formula & symmetry & case & functional & remark & result & observed \\
\hline
Bi$_3$ScS$_6$ & P2$_1$/c & - & r2SCAN+rVV10 & - & ΔE$_f$ -0.9 eV atom⁻¹ & - \\
TlSbO$_3$ & P-31c & - & r2SCAN+rVV10 & - & crystal density 7.21 g/cm^3; energy relative to competing phases -82 meV per atom; cohesive energy of the solid 4.17 eV atom⁻¹ & - \\
Zr2CN & P63/mmc & - & DFT (r2SCAN) & - & atomic volume 13 Å³ per atom & - \\
(011)-oriented CaAs$_2$ surface & P2$_1$/m & - & r2SCAN+rVV10 & - & work function 4.2 eV & - \\
CoSn3O7 & P-1 & - & hybrid DFT (HSE06) & - & computed E$_g$ (direct) 1.91 eV & - \\
Cu$_3$Ti$_3$O$_8$ & P4$_3$32 & - & DFT (r2SCAN) & - & computed E$_g$ (direct) 0.22 eV & - \\
La2Sm2CdZnPdPtO12 & P-1 & - & HSEsol & 4f moments left out & magnetic moment 0.0 Bohr magnetons per atom & - \\
MgNi3Cu2 & R3m & (01-15) surface & DFT (r2SCAN) & - & surface energy σ 1.7 J/m^2 & - \\
Li$_2$CaTiO$_4$ & I-42m & - & r2SCAN+U & - & shear modulus 36 GPa; modulus of elasticity in tension 95 GPa & - \\
CsHf2OTe2 & P4/mmm & - & r2SCAN+rVV10 & - & computed energy gap 0.0 eV & - \\
K$_{16}$Mo$_7$O$_{29}$ & Pm & - & hybrid DFT (HSE06) & - & computed E$_g$ (direct) 2.18 eV & - \\
FeGa(AsO4)2 & C2 & - & r2SCAN+U & the magnetic order is undecided & largest atom-resolved magnetic moment 3.84 μ_B; magnetization 0.32 T; energy change from FM to the most stable non-FM ordering 0.0 meV per magnetic atom & - \\
Tm$_2$Te$_3$ (thulium(III) telluride) & Fddd & (012) slab & DFT (r2SCAN) & - & surface energy σ 0.5 J/m^2 & - \\
Lu$_2$Si$_2$O$_7$ (lutetium pyrosilicate) & Fd-3m & - & DFT (r2SCAN) & - & shear modulus 152 GPa; modulus of elasticity in tension 381 GPa & Lu2Si2O7 (beta (type C), C2/m): Young's modulus = 198 GPa (ceramic, 300 K, nanoindentation) \\
Ca$_2$As$_2$O$_7$ (calcium pyroarsenate) & P2$_1$/c & - & DFT (r2SCAN) & - & crystal density 3.82 g/cm^3; cohesive energy of the solid 4.94 eV atom⁻¹ & - \\
Ca$_8$MgCd$_3$As$_4$Te$_6$ & Pm & - & r2SCAN+rVV10 & - & magnetic moment 0.0 Bohr magnetons per atom & - \\